[r²SCAN+rVV10] ordered LiIn₁.₇₅Al₀.₂₅GeSb (P2, monoclinic): theoretical band gap = 0.23 eV
[r²SCAN+rVV10] tantalum tungsten silicide TaWSi₄ (P4/mmm, tetragonal), (103) facet: work function = 4.42 eV
[Boltzmann equation in the hybrid HSE06] rubidium calcium oxide Rb₄CaO₃ (Cc, monoclinic), temperature: 300: mean width of the phonons, as a share of their frequency, at 300 K by the Boltzmann equation in HSE06 = 15.19 %
[r2SCAN meta-GGA] K1 La1 Li1 O5 Ta1 (P4/nmm, tetragonal): volume = 14.3 Å³ per atom
[r²SCAN+rVV10] B14 H2 N14 Na2 O5 P2 (P1̄, triclinic): theoretical band gap = 4.90 eV
[DD-r²SCANH with spin-orbit coupling] ilmenite-type ZnGeO₃ (R3̄, rhombohedral): theoretical band gap = 5.61 eV
[PBE0] BaSrTiSnO6 (F-43m): volume = 12.9 Å³ per atom
[r²SCAN+DMFT at 600 K with a fixed double counting, paramagnetic, from the conductivity under 0.5 eV] alpha-FeSi₂, double counting: fixed, bands: r2scan, kelvin: 600, wavelength: 5000: plasma energy of the conductivity under 0.5 eV by DMFT = 3.01 eV
[r2SCAN meta-GGA] ordered PdI₁.₅Br₀.₅ (P1̄, triclinic): shear modulus = 8 GPa, Young's modulus = 19 GPa
[r2SCAN meta-GGA] In3S4 (Cm): volume = 24.1 Å³ per atom; vs expt.: In3S4 (Fd-3m): volume 22.02 Å³/atom (diffraction)
[the bands' velocities (r²SCAN, with PBEsol's spin-orbit correction)] C3 Mo4 N3 Ta2 (Pmm2, orthorhombic), spin-orbit: if heavy: plasma energy in r2SCAN, with any correction for spin-orbit coupling = 2.78 eV
[r²SCAN+rVV10] lithium bismuth selenide LiBiSe₂ (P3m1, trigonal), (011̄2) facet: surface energy = 0.40 J/m²
[r2SCAN meta-GGA] Co1 Ge4 Li3 Mn4 Ni4 (P4̄3m, cubic): shear modulus = 67 GPa, Young's modulus = 171 GPa
[r2SCAN meta-GGA] yttrium zirconium oxide Y₄Zr₃O₁₂ (P1̄, triclinic) (remark: with a line 97% as strong at 369 cm⁻¹): strongest Raman line between 120 and 400 cm⁻¹ = 389 cm⁻¹
[r2SCAN meta-GGA] BaSr2SbN (P63/mmc): shear modulus = 27 GPa, Young's modulus = 66 GPa
[a model fitted to full electron-phonon transport (PBEsol, on bands fitted to HSE06's, with spin-orbit coupling)] WBSe3 (P-3m1), carriers: holes: best power factor with holes, as a mean over directions, by a model fitted to full matrix elements = 18 μW/(cm K²)